Calculated properties

Crystal	Space group	System	Theory	Remark	Maximum zone-center phonon frequency (no LO-TO splitting) [1/cm]	experimental value
NbSiAs	P4/nmm	-	DFT (PBE)	without LO-TO splitting	405	-
ScAuSe$_{2}$	P3m1	-	PET-OMAD-S (machine-learned potential)	without LO-TO splitting	285	-
zinc-blende GaSb	F-43m	-	DFT (PBE)	without LO-TO splitting	210	highest zone-centre phonon = 225.6 cm⁻¹ (zinc blende, Raman scattering)
Au$_{2}$Na$_{2}$TeSe	P4mm	P = 0.5 GPa	DFT (PBEsol)	without LO-TO splitting	175	-
TaK$_{3}$O$_{8}$	I$\bar{4}$2m	biaxially strained by +0.75% in the (001) plane	r2SCAN+D3(BJ)-ATM	without LO-TO splitting	905	unstrained TaK3O8 (I-42m): highest zone-centre phonon = 833 cm⁻¹ (powder, room-temperature Raman)
FeScO$_{3}$	P4mm	-	MACE-MPA-0 (machine-learned potential)	not the ground state; without LO-TO splitting	627	-
ordered Ge$_{0.5}$Si$_{0.5}$O$_{2}$	Cmmm	biaxially strained by +3% in the (001) plane	r2SCAN meta-GGA	without LO-TO splitting	853	-
WC-type MoN	P$\bar{6}$m2	biaxially strained by +1.5% in the (0001) plane	PET-OMat-S (machine-learned potential)	without LO-TO splitting	411	-
InGaN2	P3m1	-1.5% uniaxial strain along [11-20]	GFN1-xTB (tight binding)	without LO-TO splitting	468	-
Ge2As2Te5	P-3m1	+2.4% biaxial strain in the (0001) plane	rVV10	without LO-TO splitting	166	-
NaAgB2Te4	I422	-	PET-OMat-S (machine-learned potential)	without LO-TO splitting	608	-
hexagonal Gd$_{2}$O$_{3}$	-	-	DFT (PBEsol)	without LO-TO splitting	473	Gd2O3 (Ia-3): highest zone-centre phonon = 569 cm⁻¹ (powder, Raman)
LaCoPtSi2	I-4m2	-	PET-OMat-S (machine-learned potential)	without LO-TO splitting	351	-
BiSbSe$_{2}$Te	R3m	-	PBE+D3(BJ)	without LO-TO splitting	181	highest zone-centre phonon = 186.6 cm⁻¹ (5 K, polarised Raman scattering)
zinc-blende HfC	-	-	SevenNet-l3i5+D3(BJ) (machine-learned potential)	without LO-TO splitting	484	-
In8TeSSe6	R3m	-2% biaxial strain in the (0001) plane	PBE+D3(BJ)	without LO-TO splitting	271	-